First-principles data

When CaMgNCl [No. 119] is calculated with mBJ, the hole effective mass m_h* harmonically averaged over directions is 1.422 m_0.
When In3Sb2As [P3m1] (+1.5% shear strain between [0001] and [11-20]) is calculated with B3LYP (remark: doubtful: the run may have ended in a false, metastable or unconverged electronic or spin state), the calculated band gap E_g is 0.5 eV.
We ran DFT-PBEsol on Au3PdSb [P2/m] and found that its avg. NN distance at the Pd site (11 neighbors) is 2.936 Å.
We ran DFT-r2SCAN on a 2D sheet of CeLaTe6 (both in-plane lattice constants changed by -0.5%) (remark: doubtful) and found that its net magnetization is 0.1 Bohr magnetons per atom.
When CuSe2NbO7 [No. 63] is calculated with DFT (LDA) (remark: doubtful), the conduction-band effective mass is 1.12 m_0.
When HfSn3Se8 [P-3m1] is calculated with PBE+D3(BJ), the average volume per atom is 25 Å3/atom.
We ran DFT-PBE on ordered Mg0.5Zn0.5Se [No. 160] and found that its average volume per atom is 25 Å3/atom.
We ran DFT-PBE on RuNbO4 [No. 65] (uniaxial ε_[010] = +2.4%, ε_⊥ = 0) and found that its density of states N(E) averaged over approximately E_F ± 0.2 eV is 0.697 states/eV per atom.
When Cd2ZnS2Se [No. 44] is calculated with DFT-PBEsol, the conduction-band effective mass is 0.10 m_0.
When ordered NaTa0.5Nb0.5O3 [No. 83] is calculated with MACE-MPA-0 (machine-learned potential), the enthalpy of formation is -2.7 eV atom⁻¹.
When cristobalite-type BPO4 [I-4] (+1.6% biaxial strain in the (001) plane) is calculated with PBEsol+D3(BJ), the conduction-band effective mass is 0.58 m_0.
When 3R-lithium titanium disulfide is calculated with DFT-PBE (remark: doubtful), the density of states N(E) averaged over approximately E_F ± 0.2 eV is 0.573 states/eV per atom, the DOS spin polarization near E_F is 16.45 % and the maximum local spin moment is 0.202 μ_B.
We ran DFT-PBEsol on W4VN5 [No. 87] (pressure: 1.5 GPa) and found that its average volume per atom is 10 Å3/atom.
When KNi2In9 [No. 191] (biaxial ε_∥ = +2%, (11-20) plane) is calculated with DFT-PBE, the density of states N(E) averaged over approximately E_F ± 0.4 eV is 0.342 states/eV per atom.
We ran DFT (LDA) on a sheet of GeP (+0.5% biaxial strain in its plane) and found that its E_vac − E_CBM is 4.3 eV.
We ran PBE+U on Na2InMnF8 [No. 63] and found that its average volume per atom is 14 Å3/atom.
When ordered Ge1.5Si1.5N4 [No. 9] (shear strain of +4.5% between the [010] and [001] directions) is calculated with HSE06+D3(BJ), the calculated band gap E_g is 4.9 eV.
When GeSi2 [No. 44] (pressure: 1 GPa) is calculated with DFT-PBEsol, the length of lattice vector a is 3.892 Å, the lattice parameter b is 11.66 Å, the cell parameter along the c axis is 5.490 Å, the mass density is 3.435 g/cc, the mean nearest-neighbor separation is 2.362 Å and the shortest center-to-vertex distance in the Si coordination polyhedron is 2.344 Å.
When Pb3CdS4 [Pmmm] is calculated with revPBE (remark: doubtful: the gap is so narrow that the bands may be inverted), the conduction-band effective mass is 0.30 m_0.
We ran rev-vdW-DF2 on HfGeTe4 [No. 36] and found that its conduction-band effective mass is 0.33 m_0.
We ran DFT-PBEsol on Ba2NdPaO6 [No. 225] and found that its net magnetization is 0.3 Bohr magnetons per atom.
When BN (P-6m2) is measured, the optical gap is 6.04 eV (deep-UV cryogenic micro-photoluminescence of the exciton). We ran optB88-vdW on BN (boron nitride) [No. 187] and found that its calculated band gap E_g is 4.4 eV.
When Cs3NbAl2Si3 [P-62m] is calculated with PET-OMat-S (machine-learned potential), the arithmetic mean of the Voigt and Reuss shear moduli is 14.32 GPa, the Young's modulus E in the Hill approximation is 37.00 GPa, the stiffness matrix element C11 is 74.50 GPa, the stiffness matrix element C12 is 42.11 GPa, the stiffness matrix element C13 is 6.58 GPa and the stiffness matrix element C33 is 37.90 GPa.
We ran Stillinger-Weber (force field) on ordered Cd0.2Zn0.8S0.2Se0.8 [No. 160] and found that its average volume per atom is 23 Å3/atom.